{"formula": "BaFe2PAs", "sg": "I4mm", "xc": "PBEsol", "density of states within about 0.2 eV of the Fermi energy [states/eV per atom]": 0.582}
{"formula": "WMn2Sn(110)", "sg": "Fm-3m", "case": "8.6-Å-thick slab", "xc": "PBE", "remark": "doubtful", "density of states within about 0.2 eV of the Fermi energy [states/eV per atom]": 1.250}
{"formula": "hcp palladium(0001)", "sg": "P63/mmc", "case": "13.9-Å-thick slab", "xc": "PBEsol", "density of states within about 0.2 eV of the Fermi energy [states/eV per atom]": 2.411}
{"formula": "Zr2Ti2VN5(010)", "sg": "Imm2", "case": "6.5-Å-thick slab", "xc": "LDA", "density of states within about 0.2 eV of the Fermi energy [states/eV per atom]": 0.520, "largest local magnetic moment (spin contribution) [μ_B]": 0.000}
{"formula": "HfSTe", "sg": "P3m1", "xc": "vdW-DF-cx", "density of states within about 0.2 eV of the Fermi energy [states/eV per atom]": 0.226, "mean magnitude of the group velocity on the Fermi surface [10⁵ m/s]": 3.935}
{"formula": "PtCuAl3(11-20)", "sg": "P3m1", "case": "8.5-Å-thick slab", "xc": "PBE", "density of states within about 0.2 eV of the Fermi energy [states/eV per atom]": 0.294}
{"formula": "ordered Ba0.75Sr0.25(110)", "sg": "Fm-3m", "case": "10.3-Å-thick slab", "xc": "PBEsol", "density of states within about 0.2 eV of the Fermi energy [states/eV per atom]": 1.344}
{"formula": "nickel monoboride(100)", "sg": "Cmcm", "case": "8.7-Å-thick slab", "xc": "BLYP", "density of states within about 0.2 eV of the Fermi energy [states/eV per atom]": 0.396}
{"formula": "TaNbC2", "sg": "R-3m", "case": "(11-20) surface, 6.3 Å film", "xc": "r²SCAN", "remark": "doubtful", "density of states within about 0.2 eV of the Fermi energy [states/eV per atom]": 0.410}
{"formula": "LiMnAs", "sg": "P4/nmm", "xc": "PBEsol", "remark": "not the ground state", "density of states within about 0.2 eV of the Fermi energy [states/eV per atom]": 0.603, "spin polarization ratio near the Fermi energy [%]": -27.17, "largest local magnetic moment (spin contribution) [μ_B]": 1.671, "measured": "LiMnAs (tetragonal, antiferromagnetic, P4/nmm): ordered moment = 3.72 μB (for Mn, 1.6 K, neutron powder diffraction)"}
{"formula": "SrNi2As2(101)", "sg": "I4/mmm", "case": "11.6-Å-thick slab", "xc": "PBE", "density of states within about 0.2 eV of the Fermi energy [states/eV per atom]": 0.665}
{"formula": "TaNb2C3", "sg": "Immm", "xc": "PBEsol", "density of states within about 0.2 eV of the Fermi energy [states/eV per atom]": 0.330}
{"formula": "CoNiB(010)", "sg": "Ima2", "case": "9.8-Å-thick slab", "xc": "PBEsol", "density of states within about 0.2 eV of the Fermi energy [states/eV per atom]": 0.953, "spin polarization ratio near the Fermi energy [%]": -22.49, "largest local magnetic moment (spin contribution) [μ_B]": 1.300}
{"formula": "mitrofanovite Pt3Te4", "xc": "r²SCAN", "density of states within about 0.2 eV of the Fermi energy [states/eV per atom]": 0.316}
{"formula": "B2 ruthenium monoaluminide(110)", "case": "8.5-Å-thick slab", "xc": "PBEsol", "density of states within about 0.2 eV of the Fermi energy [states/eV per atom]": 0.887}
{"formula": "NbNBr", "sg": "P3m1", "case": "atomically thin sheet, 3L", "xc": "PBE+D3(BJ)", "density of states within about 0.2 eV of the Fermi energy [states/eV per atom]": 1.153}
{"formula": "Sc3Al(0001)", "sg": "P63/mmc", "case": "5.0-Å-thick slab", "xc": "PBEsol", "density of states within about 0.2 eV of the Fermi energy [states/eV per atom]": 1.737}
{"formula": "HfTiSe2Te2", "sg": "Pm", "case": "atomically thin sheet, 1-layer slab", "xc": "LDA", "density of states within about 0.2 eV of the Fermi energy [states/eV per atom]": 0.345}
{"formula": "indium metal(10-10)", "sg": "P63/mmc", "case": "14.5-Å-thick slab", "xc": "PBE+D3", "density of states within about 0.2 eV of the Fermi energy [states/eV per atom]": 0.491}
{"formula": "Ti3MoN2", "sg": "Imm2", "case": "(010) surface, 6.2 Å film", "xc": "PBEsol", "density of states within about 0.2 eV of the Fermi energy [states/eV per atom]": 0.995}
{"formula": "TaW3", "sg": "Fm-3m", "case": "(110) surface, 6.7 Å film", "xc": "PBE", "remark": "doubtful", "density of states within about 0.2 eV of the Fermi energy [states/eV per atom]": 1.005}
{"formula": "NbSSe", "sg": "P63mc", "case": "atomically thin sheet, 2L", "xc": "LDA", "density of states within about 0.2 eV of the Fermi energy [states/eV per atom]": 0.877}
{"formula": "TaMoN2(10-10)", "sg": "P-3m1", "case": "9.9-Å-thick slab", "xc": "WC", "density of states within about 0.2 eV of the Fermi energy [states/eV per atom]": 0.389}
{"formula": "tantalum(IV) selenide", "sg": "P63/mmc", "case": "atomically thin sheet, 1-layer slab", "xc": "optB88-vdW", "density of states within about 0.2 eV of the Fermi energy [states/eV per atom]": 0.816}
{"formula": "nickel disilicide(111)", "sg": "Fm-3m", "case": "12.6-Å-thick slab", "xc": "AM05", "density of states within about 0.2 eV of the Fermi energy [states/eV per atom]": 0.327}
{"formula": "niobium(IV) selenide", "sg": "P63/mmc", "case": "atomically thin sheet, 3L", "xc": "LDA", "density of states within about 0.2 eV of the Fermi energy [states/eV per atom]": 0.869}
{"formula": "Al3Zn(111)", "sg": "Pm-3m", "case": "13.9-Å-thick slab", "xc": "LDA", "remark": "doubtful", "density of states within about 0.2 eV of the Fermi energy [states/eV per atom]": 0.346}
{"formula": "tungsten monophosphide(110)", "sg": "I41md", "case": "5.7-Å-thick slab", "xc": "WC", "density of states within about 0.2 eV of the Fermi energy [states/eV per atom]": 0.795}
{"formula": "delta-TiH2", "sg": "Fm-3m", "case": "(110) surface, 4.6 Å film", "xc": "AM05", "density of states within about 0.2 eV of the Fermi energy [states/eV per atom]": 0.562}
{"formula": "CsCl-type CoTi", "xc": "r²SCAN", "density of states within about 0.2 eV of the Fermi energy [states/eV per atom]": 0.619, "mean magnitude of the group velocity on the Fermi surface [10⁵ m/s]": 4.150, "largest local magnetic moment (spin contribution) [μ_B]": 1.339}
{"formula": "LaIr2Si2(100)", "sg": "I4/mmm", "case": "4.1-Å-thick slab", "xc": "PBEsol", "density of states within about 0.2 eV of the Fermi energy [states/eV per atom]": 0.712}
{"formula": "TaWSi4(010)", "sg": "Cmmm", "case": "15.9-Å-thick slab", "xc": "PBEsol", "density of states within about 0.2 eV of the Fermi energy [states/eV per atom]": 0.351}